Computed values

1. NiAl4Ga (P4/mmm), on the lattice of NiAl4Si: PBEsol mean density of states in a window of roughly ±0.2 eV centred on EF 0.249 states/eV per atom
2. MgZn5O6 (P31m): r²SCAN ΔEf -1.84 eV atom⁻¹
3. SrSn2Br5Cl (Cm): r²SCAN ΔEf -1.49 eV atom⁻¹
4. Ta3Sn (Cmmm): HSE06 mean density of states in a window of roughly ±0.4 eV centred on EF 0.577 states/eV per atom
5. AgAlSnS4 (I-4): LDA ΔEf -0.68 eV atom⁻¹
6. CaPtGe (Imm2), at 4.5 GPa: HSEsol theoretical bandgap 0.00 eV
7. monoclinic Li2Ga2SSe3 (C2): PBEsol ΔEf -0.93 eV atom⁻¹
8. monoclinic CdInGaSe2Te2 (C2), -2.4% uniaxial strain parallel to [001]: MACE-MPA-0 (machine-learned potential) average volume per atom 32.3 A^3/atom
9. AuSbO4 (C2/c): r²SCAN bulk modulus 41 GPa
10. orthorhombic TeO2 (Pmc2_1): rVV10 average volume per atom 15.9 A^3/atom; vs experimental value: TeO2 (P41212): volume = 14.66 Å³/atom (diffraction)
11. tetragonal Li6BiSb (P4/mmm): r²SCAN average volume per atom 18.0 A^3/atom
12. MAX-phase Zr2InN: r²SCAN average volume per atom 17.5 A^3/atom
13. tetragonal MgScNO (P4/mmm), pressure: 12 GPa: PBEsol theoretical minimum vertical band gap 0.673 eV
14. wurtzite ZnS (P6_3mc), sheared by +6.75% between the [1-100] and [0001] axes: LDA lowest zone-center optical phonon frequency (negative if imaginary) 70.91 1/cm
15. CaLaAl2Si2 (C2/m): AM05 mean density of states in a window of roughly ±0.4 eV centred on EF 0.449 states/eV per atom
16. bcc Ta: HSE06 average volume per atom 18.1 A^3/atom; vs experimental value: volume = 18.01 Å³/atom (diffraction)
17. MgZnPb2As4 (I-4), +2.4% uniaxial strain along [100]: vdW-DF3-opt1 (remark: without LO-TO splitting) highest optical phonon frequency at Γ 295 1/cm
18. Si2CN4 (Aea2): r2SCAN+rVV10 average volume per atom 13.1 A^3/atom
19. rhombohedral Ir4P4Te3S (R3), -1.5% (0001) biaxial strain: HSE06 theoretical bandgap 1.50 eV
20. tetragonal In2Ga3As4Bi (I-4m2): r²SCAN ΔEf -0.29 eV atom⁻¹
21. orthorhombic ZnY2O4 (Cmcm): r²SCAN average volume per atom 13.2 A^3/atom
22. trigonal WZr2S3Se3 (P3m1): r2SCAN+rVV10 volumetric mass density 5.759 g/cc, average nearest-neighbor distance 2.556 Å, length of lattice vector a 3.596 Å, c-axis lattice parameter 18.00 Å, W-site bond length averaged over the 6 nearest neighbours 2.530 Å
23. Ge3S2BrCl (Cm): PET-OMat-S (machine-learned potential) ΔEf -0.49 eV atom⁻¹
24. SrBe2PAs (I4mm): SevenNet-0 (machine-learned potential) bulk modulus 67 GPa